DFT results

Formula & Symmetry & System & Theory & Remark & Result & experimental value \\
\hline
RhCo & R-3m & - & DFT (PBE) & - & lattice constant a 2.642 Å; c-axis lattice parameter 12.70 Å & - \\
Ag2Nb2N3F3 & C2 & - & DFT (PBEsol) & - & lattice constant a 9.752 Å; b-axis length 5.531 Å; c-axis lattice parameter 5.854 Å; conventional unit-cell parameter β 126.2 ° & - \\
ordered W0.25Mo0.75Se1.5Te0.5 & P3m1 & Br_Te (site 1 of 2), 1/6 substitution & PBE+D3(BJ) & - & lattice constant a 3.320 Å; c-axis lattice parameter 25.99 Å; average of the 3 shortest interatomic distances from the doping site 2.612 Å; relative change in volume per atom -0.716 % & - \\
ordered Si0.125Ge0.875 & P3m1 & - & DFT (PBEsol) & - & lattice constant a 3.991 Å; c-axis lattice parameter 13.06 Å & - \\
PbSnO2 & P4/nmm & - & PBE+D3(BJ) & - & lattice constant a 3.929 Å; c-axis lattice parameter 9.811 Å; density 7.850 g/cm³; average nearest-neighbor distance 2.276 Å; mean interlayer spacing ⟨d⟩ 4.905 Å & - \\
wurtzite HgS & - & - & DFT (PBEsol) & - & lattice constant a 4.155 Å; c-axis lattice parameter 6.775 Å & - \\
ordered HfSn0.5Si0.5O4 & I-4m2 & Sb_Si, 1/4 substitution & DFT (PBEsol) & - & lattice constant a 6.713 Å; c-axis lattice parameter 6.491 Å; average of the 4 shortest interatomic distances from the doping site 1.945 Å; relative change in volume per atom 2.286 % & - \\
ordered Sn0.25Si0.75 & P-3m1 & P_Si (next to 4 Si), 1/24 substitution & DFT (PBEsol) & - & lattice constant a 4.022 Å; c-axis lattice parameter 13.24 Å; average of the 4 shortest interatomic distances from the doping site 2.394 Å; relative change in volume per atom -0.270 % & - \\
Ni2CuSn & Ama2 & - & DFT (PBE) & - & lattice constant a 4.302 Å; b-axis length 9.378 Å; c-axis lattice parameter 5.339 Å; density 9.239 g/cm³; average nearest-neighbor distance 2.571 Å; minimum atomic pair distance r_min 2.540 Å & - \\
hexagonal Ag2O & P-3m1 & - & DFT (PBE) & - & lattice constant a 3.196 Å; c-axis lattice parameter 4.984 Å; density 8.728 g/cm³; average nearest-neighbor distance 2.339 Å; minimum atomic pair distance r_min 2.339 Å & a = 3.072, c = 4.941 Å (CdI2 type (C6), high-pressure phase); Ag2O (cubic, Pn-3m): density 7.14 g/cm³ (289.65 K) \\
Sr2N & R-3m & B_N, with 25% boron & DFT (PBEsol) & - & lattice constant a 3.932 Å; average of the 6 shortest interatomic distances from the doping site 2.751 Å; relative change in volume per atom 6.176 % & - \\
TiAl3-type NbGa3 & - & Mo_Nb, with 11.1% molybdenum & DFT (PBEsol) & - & lattice constant a 3.769 Å; c-axis lattice parameter 8.653 Å; average of the 12 shortest interatomic distances from the doping site 2.793 Å; relative change in volume per atom -0.500 % & - \\
In2CN & R-3m & - & DFT (PBE) & - & lattice constant a 3.343 Å; c-axis lattice parameter 16.86 Å & - \\
Co3Ir & P6_3/mmc & - & DFT (PBE) & - & lattice constant a 5.136 Å; c-axis lattice parameter 4.124 Å; density 13.01 g/cm³; average nearest-neighbor distance 2.524 Å; minimum atomic pair distance r_min 2.513 Å & - \\
VTaSe4 & P-6m2 & ε_biaxial = -0.8%, strain plane (0001) & PBE+D3(BJ) & - & lattice constant a 3.348 Å; c-axis lattice parameter 12.14 Å & - \\
CsVBr3 & P6_3/mmc & - & DFT (PBEsol) & not the ground state & lattice constant a 7.454 Å; c-axis lattice parameter 6.385 Å; density 4.578 g/cm³; average nearest-neighbor distance 2.826 Å; minimum atomic pair distance r_min 2.600 Å & a = 7.57, c = 6.32 Å (diffraction) \\
GaCCl & P-3m1 & - & rev-vdW-DF2 & - & lattice constant a 3.316 Å; c-axis lattice parameter 9.754 Å; density 4.189 g/cm³; average nearest-neighbor distance 2.015 Å; mean interlayer spacing ⟨d⟩ 9.754 Å & - \\
YLuO3 & P3m1 & Ti_Y, 1/6 substitution & DFT (PBE) & - & lattice constant a 3.603 Å; c-axis lattice parameter 5.849 Å; average of the 7 shortest interatomic distances from the doping site 2.408 Å; relative change in volume per atom -0.516 % & - \\
Ru5Ni & Pmn2_1 & - & DFT (PBE) & - & lattice constant a 2.711 Å; b-axis length 12.73 Å; c-axis lattice parameter 4.651 Å; density 11.67 g/cm³; average nearest-neighbor distance 2.623 Å; minimum atomic pair distance r_min 2.606 Å & - \\
MnNbAs2 & - & (10-10)-oriented film, slab thickness of about 9 Å & DFT (PBE) & - & lattice constant a 3.569 Å; b-axis length 6.119 Å; average nearest-neighbor distance 2.510 Å; thickness excluding van der Waals radii 8.491 Å & - \\
HfTa2ZrNbC5 & Imm2 & - & DFT (PBEsol) & - & lattice constant a 3.192 Å; b-axis length 4.511 Å; c-axis lattice parameter 15.99 Å; density 11.32 g/cm³; average nearest-neighbor distance 2.234 Å; minimum atomic pair distance r_min 2.209 Å & - \\
ordered Ga0.125Al0.875N & Pm & - & DFT (PBEsol) & - & lattice constant a 7.371 Å; b-axis length 3.122 Å; c-axis lattice parameter 7.373 Å & - \\
In3NP2 & Pm & O_N (site 2 of 2), 1/4 substitution & r2SCAN meta-GGA & - & lattice constant a 6.855 Å; b-axis length 4.003 Å; c-axis lattice parameter 9.668 Å; average of the 4 shortest interatomic distances from the doping site 2.318 Å; relative change in volume per atom 1.006 % & - \\
ordered Mg0.5Zn0.5O & P3m1 & - & r2SCAN meta-GGA & - & lattice constant a 3.260 Å; c-axis lattice parameter 20.53 Å & - \\
ordered In0.5Al0.5Se & Cm & - & PBE+D3(BJ) & - & lattice constant a 11.37 Å; b-axis length 3.941 Å; c-axis lattice parameter 13.63 Å; conventional unit-cell parameter β 110.3 ° & - \\
YSc2In3N6 & C2/m & - & DFT (PBEsol) & - & lattice constant a 10.37 Å; b-axis length 4.633 Å; c-axis lattice parameter 6.549 Å; density 6.770 g/cm³; average nearest-neighbor distance 2.258 Å; conventional unit-cell parameter β 108.8 ° & - \\
Nb2O5 & Pmmn & - & r2SCAN meta-GGA & - & lattice constant a 3.822 Å; b-axis length 12.92 Å; c-axis lattice parameter 3.976 Å; density 4.495 g/cm³; average nearest-neighbor distance 1.855 Å; minimum atomic pair distance r_min 1.776 Å & Nb2O5 (phase not stated): density 4.5 g/cm³ \\
HfPtSi & Pnma & - & DFT (PBEsol) & - & lattice constant a 6.525 Å; b-axis length 3.865 Å; c-axis lattice parameter 7.494 Å; density 14.12 g/cm³; average nearest-neighbor distance 2.547 Å; minimum atomic pair distance r_min 2.461 Å & a = 6.549, b = 3.883, c = 7.506 Å (diffraction, on the paper's own axes) \\
ordered Sn0.75Ge0.25O2 & Immm & Sb_Sn (site 2 of 2), 1/6 substitution & DFT-LDA & - & lattice constant a 6.281 Å; b-axis length 6.613 Å; c-axis lattice parameter 6.602 Å; average of the 6 shortest interatomic distances from the doping site 2.036 Å; relative change in volume per atom 1.642 % & - \\
RuCoPtNi & P4mm & - & DFT (PBEsol) & - & lattice constant a 2.625 Å; c-axis lattice parameter 7.141 Å & - \\
Fe2PtNi & Cmmm & - & r2SCAN meta-GGA & - & lattice constant a 5.199 Å; b-axis length 7.337 Å; c-axis lattice parameter 2.663 Å & - \\
cubic CoSe2 & Pa-3 & - & DFT (PBE) & - & lattice constant a 5.840 Å & a = 5.859 Å \\